Calculations on monoclinic BaSr2MgTe4 [P2/m] with HSE06 (remark: doubtful: it includes the strain energy of another functional's geometry) yield a formation energy per atom of -1.6 eV per atom. Calculations on trigonal RePtS3Se [P3m1] with LDA yield a net spin moment of 0.1 μB/atom. With r²SCAN, we obtain for tetragonal RhPt2Cu4Ni [I4/mmm] (-1% biaxial strain in the (001) plane) a strain component in the direction normal to (001) of 1.570 %. Calculations on tetragonal WFe2Pt [I-4m2] with HSE06 yield a density of states within about 0.2 eV of the Fermi energy of 0.367 states/eV per atom, a spin polarisation in the vicinity of the Fermi level of -38.50 % and a maximum local spin moment of 2.929 μ_B. With r²SCAN, we obtain for monoclinic Zn3V2O8 (zinc orthovanadate) [C2/m] a mean atomic volume of 12 Å3/atom. With r²SCAN, we obtain for tetragonal Ti2Mn2Ir2AlGe [P-4m2] a mean atomic volume of 13 Å3/atom. Calculations on monoclinic CuAgAl2S3Te [Pm] with r²SCAN (remark: doubtful) yield an electron effective mass of 0.46 m_e. With PET-MAD-S 1.6 (machine-learned potential), we obtain for rhombohedral CdS (cadmium sulfide) [R3m] (at 1.5 GPa) a mean atomic volume of 25 Å3/atom. As measured, CdS (F-43m) at ambient pressure has a volume of 24.81 Å³/atom (diffraction). Calculations on PtNi5 [P-62m] with MS-B86bl (remark: doubtful: it includes the strain energy of another functional's geometry) yield a formation energy per atom of 0.0 eV per atom. Calculations on RbSbF4 [C2] with r²SCAN (remark: doubtful: two programs disagree under PBEsol) yield a m_h* (harmonic average over directions) of 4.082 m_e and a Poisson's ratio (Voigt–Reuss–Hill average) of 0.319. With AM05, we obtain for hexagonal Mg3PdGa3Sn2 [P-62m] a density of states within about 0.2 eV of the Fermi energy of 0.343 states/eV per atom. With HSE06, we obtain for NaNbO2 [P-6m2] a volumetric mass density of 5.563 g/cm^3, a mean nearest-neighbour distance of 2.195 angstrom, an a-axis length of 2.927 angstrom, a lattice parameter c of 5.950 angstrom and an average nearest-neighbor distance at the 3-coordinate O site of 2.135 angstrom.